Computed values

According to PBE, Mg2STe (P-6m2) has a mass density of 3.885 g/cm^3, an average nearest-neighbour interatomic distance of 2.777 Å, a cell parameter a of 3.943 Å, a unit-cell edge length c of 6.611 Å and an average nearest-neighbor distance at the 7-coordinate Mg site of 2.848 Å. According to PBE, rocksalt InSe (Fm-3m) (remark: doubtful: it includes the strain energy of another functional's geometry) has an E − E(R3m) of 80.36 meV per atom. At the revTPSS level, MnFePtNi (P4mm) shows a ΔE_f of -0.14 eV per atom. At the PBEsol level, O9 Pb2 Sn1 Ti3 (P4/mmm) shows a cell parameter a of 3.913 Å, a unit-cell edge length c of 11.74 Å, a mass density of 7.580 g/cm^3 and an average nearest-neighbour interatomic distance of 2.116 Å. According to PBE, Ag1 Br6 Cs2 Y1 (Fm-3m) (remark: without LO-TO splitting) has a maximum zone-center phonon frequency (no LO-TO splitting) of 191 1/cm. According to PBE, S8 Sn1 Ti2 W1 (C2/m) has a cell parameter a of 11.75 Å, a lattice parameter b of 6.929 Å, a unit-cell edge length c of 7.447 Å, a mass density of 4.238 g/cm^3, an average nearest-neighbour interatomic distance of 2.438 Å and a conventional unit cell angle β of 122.2 deg. According to HSE06@PBE, Hf3ZrS3Se5 (P3m1) (+2.4% biaxial strain in the (0001) plane) has a calculated band gap of 1.30 eV. According to SevenNet-l3i5 (machine-learned potential), Ge6 Si5 Sn1 (C2) has a K_0 of 71 GPa. Experiment gives Nb3Sn (phase not stated) at ambient pressure a band gap of 0 eV (a metal, no gap). According to PBE, Nb3Sn (Pm-3m) (at 6 GPa) has a calculated band gap of 0.00 eV. At the PBE+D3(BJ) level, Cu1 In1 O2 (P4mm) (on the lattice of CuGaO2) shows an average nearest-neighbour interatomic distance of 2.060 Å and an average nearest-neighbor distance at the 4-coordinate In site of 2.308 Å. According to PBEsol, Mg1 Mn1 Te2 (P3m1) (on the lattice of MgZnTe2) has a highest spin magnetic moment among all atomic sites of 4.145 μB. According to rev-vdW-DF2, Mo2 S1 Se2 Te1 (P3m1) (P3m1 order with 4% unlike pairs) has a cell volume per atom of 21.0 Å3/atom. At the MACE-MPA-0 (machine-learned potential) level, ordered Al0.5Ga0.5 (P4/mmm) (at 2 GPa) (remark: without LO-TO splitting) shows a maximum zone-center phonon frequency (no LO-TO splitting) of 235 1/cm. At the PBE level, CsCl-type CuZr (-3% biaxial strain in the (111) plane) shows a cell volume per atom of 17.0 Å3/atom. At the PBE0@PBE level, Al1 As2 Ga2 Sb1 (Imm2) (+0.75% uniaxial strain along [100]) shows a calculated band gap of 1.69 eV. At the PBEsol level, Mn2SSe (R-3m) (+4.5% biaxial strain in the (0001) plane) (remark: without LO-TO splitting) shows a maximum zone-center phonon frequency (no LO-TO splitting) of 232 1/cm. At the GFN1-xTB (tight binding) level, ordered Ga0.75Al0.25N (P-43m) (+2% biaxial strain in the (110) plane) shows a strain energy per atom of 6.118 meV per atom and an average in-plane normal stress (+ tensile, − compressive) of 3.707 GPa. According to r²SCAN, As2 Ca1 Fe2 O8 (P1) has a calculated band gap on the k-point mesh, which may exceed the true gap (0 if below 0.1 eV) of 0.56 eV. According to PBE0@PBE, Cs2 N1 O6 P1 (Pm) (-1% biaxial strain in the (100) plane) has a calculated band gap of 5.89 eV. According to PBEsol, HfN (P63/mmc) (+2.4% uniaxial strain along [0001]) (remark: without LO-TO splitting) has a maximum zone-center phonon frequency (no LO-TO splitting) of 628 1/cm. At the PBEsol level, Al1 O3 Sc1 (R32) shows a ΔE_f of -3.32 eV per atom. According to r²SCAN, Cr1 F2 (P21/c) (+2.25% uniaxial strain along [100], other dimensions held) has a magnetic moment of 1.33 μB per atom. Experiment gives Sr2TiO4 (I4/mmm) a volume of 13.58 Å³/atom (diffraction). According to r²SCAN, Ruddlesden-Popper Sr2TiO4 (I4/mmm) has a cell volume per atom of 13.7 Å3/atom. At the SCAN level, a sheet of Ba1 O4 Sn3 (remark: doubtful) shows a CBM depth below vacuum of 0.94 eV. At the r2SCAN+rVV10 level, L12 NbRu3 (Pm-3m) (at 2.5 GPa) shows a density of states N(E) averaged over approximately E_F ± 0.2 eV of 1.031 states/eV per atom and a Fermi-surface average of v_F of 5.241 10⁵ m/s. According to LDA, Mo2 S2 Se1 Te1 (P3m1) (-1% biaxial strain in the (0001) plane) has a calculated band gap of 0.27 eV. According to LAK, Ba1 O6 Sr1 Ti1 Zr1 (Pmm2) (-1.6% uniaxial strain along [001]) has a harmonic average of the effective mass of holes over crystal directions of 1.381 mₑ. At the rev-vdW-DF2 level, Al1 B3 N2 Sb2 (P3m1) shows a ΔE_f of 0.26 eV per atom. At the PBE level, Ba1 P2 Ru2 (I4/mmm) (on the lattice of BaRu2As2) shows a product of resistivity and electron mean free path along the c direction of 31.37 10⁻¹⁶ Ω m². At the PET-MAD-S 1.6 (machine-learned potential) level, As4 Os1 Ru1 (P2/m) (+0.75% uniaxial strain along [001]) (remark: without LO-TO splitting) shows a maximum zone-center phonon frequency (no LO-TO splitting) of 311 1/cm. At the non-SCC DFTB (tight binding) level, high quartz (SiO2) shows an E − E(P212121) of 1.73 meV per atom. When MgSe (zinc blende, F-43m) is measured, the band gap is 4.05 eV (300 K). At the PBE+SOC level, B1 MgSe shows a calculated band gap of 1.62 eV.